Compound	Space group	Case	Theory	Calculated band gap [eV]	experiment
Ga$_2$HfTaN$_5$	Cm	-	r2SCAN meta-GGA	1.25	-
Ge$_2$SiO$_6$	I-42d	-	HSE06 hybrid DFT	6.36	-
Cu$_5$Co$_4$Se$_8$	P-4m2	-	r2SCAN meta-GGA	0.00	-
Ti$_5$Cr$_2$C$_7$	P-1	-	r2SCAN meta-GGA	0.00	-
Cu2CdSiS4	Pmn21	-	HSE06 with spin-orbit coupling	2.34	band gap = 2.45 eV (wurtz-stannite, 300 K, indirect)
Li2GeS3	Cmc21	-	evGW0	4.56	-
Cu3AsS4	I-42m	-	HSEsol	1.12	band gap = 1.2 eV
TaMo2C2	Cmc21	-	r2SCAN meta-GGA	0.00	-
sodium hexafluorophosphate (NaPF$_6$)	Fm-3m	-	HSE06 hybrid DFT	9.80	-
Cu$_3$HfO$_5$	P-1	-	r2SCAN meta-GGA	0.84	-
Ca$_2$AsI	Fd-3m	-	HSE06 hybrid DFT	2.18	-
Cu$_3$AlAs$_2$	Cm	nonmagnetic calculation	r2SCAN+rVV10	0.00	-
Ti$_2$ReO$_6$	P2$_1$/c	-	HSE06 hybrid DFT	1.66	-
Y$_4$AgGa$_3$	Imma	-	r2SCAN meta-GGA	0.00	-
BaGe2NbN5	P212121	-	r2SCAN meta-GGA	2.85	-
lanthanum aluminum oxide (LaAlO$_3$)	C2/c	-	an optimally tuned hybrid with spin-orbit coupling	7.30	LaAlO3 (perovskite, R-3c): band gap = 5.6 eV
K3Mg3Mn2Zn7P9	P3m1	-	HSE06 hybrid DFT	0.69	-
AuInHfO$_5$	R3m	-	r2SCAN meta-GGA	0.00	-
PtAu$_2$O$_5$	P-1	-	r2SCAN meta-GGA	0.63	-
HgCd2BeTe4	P21	-	r2SCAN+rVV10	1.17	-
TiNbFe$_4$Sn$_2$	P4/mmm	-	GGA-PBEsol	0.00	-
dilithium selenide (Li$_2$Se)	I4/mmm	-	HSE06 hybrid DFT	3.51	-
FeInTh2PO5	P4/nmm	-	r2SCAN meta-GGA	0.00	-
BaBiCuF$_7$	P-1	-	r2SCAN meta-GGA	1.48	-
Be$_4$Sn$_5$As$_4$	F-43m	start: HSE06	GW (G0W0@HSE06)	3.04	-
Ga$_2$GeO$_5$	P-1	-	r2SCAN meta-GGA	3.44	-
CuZrSbO$_5$	P-1	-	r2SCAN+rVV10	0.00	-
Ag$_{11}$Au$_5$Te$_8$	C2	-	r2SCAN+rVV10	0.25	-
Mg$_3$Fe$_9$O$_{15}$N	R3m	-	HSE06 hybrid DFT	1.90	-
NiCr3O6	Ia-3	-	r2SCAN+U	0.00	-
GaNbSbO5	#14	-	r2SCAN+rVV10	0.32	-
stishovite (silicon dioxide)	-	-	HSE06 hybrid DFT	7.66	optical gap = 8.75 eV (single crystal, 290 K, optical absorption threshold)